DFT results

[DD-PBE0] ZnAl2Te4 (space group P-42m): theoretical bandgap energy = 2.22 eV
[DFT (r2SCAN)] Ga4Mn (space group Im-3m, cubic), under biaxial strain of +1% in the (001) plane: theoretical bandgap energy = 0.00 eV; vs measured: unstrained Ga4Mn (Im-3m): band gap = 0 eV (a metal, no gap)
[DFT (r2SCAN)] AlGa4As3N2 (space group C2, monoclinic), at 8 GPa: theoretical bandgap energy = 1.25 eV
[vdW-DF-cx] MgC2 (space group P42/mnm, tetragonal): theoretical bandgap energy = 2.30 eV
[rVV10] Nb5Ru (space group P4/mmm), +1.6% uniaxial strain along [100]: theoretical bandgap energy = 0.00 eV
[DFT (PBEsol)] Pb2HgI2Cl2 (space group Cm, monoclinic): theoretical bandgap energy = 1.35 eV
[hybrid DFT (HSE06)] HfTiMnNi (space group P4mm), on the lattice of HfTiMnRh: theoretical bandgap energy = 0.00 eV
[hybrid DFT (HSE06)] Ag2ZnZr (space group I-4m2, tetragonal): theoretical bandgap energy = 0.00 eV
[optB88-vdW] tetragonal perovskite PbBaO3, under biaxial strain of +1% in the (100) plane (remark: doubtful: the gap is so narrow that the bands may be crossed or inverted): theoretical bandgap energy = 0.09 eV
[r²SCAN0+SOC] InGa5AlAs7 (space group R3m): theoretical bandgap energy = 1.91 eV
[GW (G0W0 from r²SCAN)] MnLiCsTe2 (space group I-4m2, tetragonal) (remark: not the ground state): theoretical bandgap energy = 3.03 eV
[DFT (PBEsol)] NiPdO2 (space group R-3m, rhombohedral), under biaxial strain of +0.5% in the (0001) plane: theoretical bandgap energy = 0.00 eV